Compound & Symmetry & System & measured & Functional & Remark & Result \\
\hline
hexagonal TaNbMoP3 & No. 174 & - & - & DFT (PBEsol) & - & atomic volume 15.1 Å³/atom \\
rhombohedral CaGa2PbO6 & No. 148 & 3 GPa & - & r2SCAN meta-GGA & - & unit-cell parameter a 5.284 Å; cell parameter along the c axis 16.45 Å; crystallographic density D_x 6.045 g/cm3; mean NN distance 2.001 Å; average of the 6 shortest interatomic distances from the Pb site 2.169 Å \\
alpha-Si3N4 & - & - & Si3N4 (amorphous): electronic permittivity 3.8 & r2SCAN+D4 & - & lowest q = 0 optical phonon frequency ν_opt (minus sign if imaginary) 202.4 cm^-1; mean clamped-ion dielectric constant 4.009 \\
hexagonal ordered W0.4Mo0.6N & No. 187 & - & - & MACE-MPA-0 (machine-learned potential) & - & incompressibility 441 GPa \\
2H-WSe2 & No. 194 & - & WSe2 (single layer, P63/mmc): hole mass 0.54 m_e (monolayer, film, ARPES) & r2SCAN+rVV10 & - & harmonic average of the effective mass of holes over crystal directions 0.847 m₀ \\
tetragonal Cs2LiInCl6 & No. 123 & uniaxially strained by +3.6% along [110], zero transverse strain & - & DFT (PBEsol) & - & calculated lowest direct band-gap energy E_dir 1.201 eV \\
rhombohedral ordered Sc0.8In0.2N & No. 166 & - & - & PW91 & - & m_e* 0.38 m₀ \\
NiAs-type NiS & - & - & - & RPBE & - & average DOS within approximately ±0.2 eV of the Fermi level 0.699 states/eV per atom; ⟨v_F⟩ 3.351 10⁵ m/s \\
monoclinic CdCrSi & No. 5 & - & - & DFT-LDA & doubtful: it includes the strain energy of another functional's geometry & enthalpy of formation 0.21 eV per atom \\
wurtzite AlP & P63mc & +3% uniaxial strain along [11-20], other dimensions held & - & PET-OMat-S (machine-learned potential) & - & E(ε) − E(0) 8.430 meV atom⁻¹; uniaxial stress (tension positive) 4.196 GPa \\
tetragonal Ga2NSb & No. 115 & - & - & PBE+D3(BJ) & - & ⟨v_F⟩ 6.365 10⁵ m/s \\
orthorhombic AuBiNb2O6 & No. 25 & - & - & DFT (PBEsol) & - & longest Au bond length in the first coordination shell 3.197 Å \\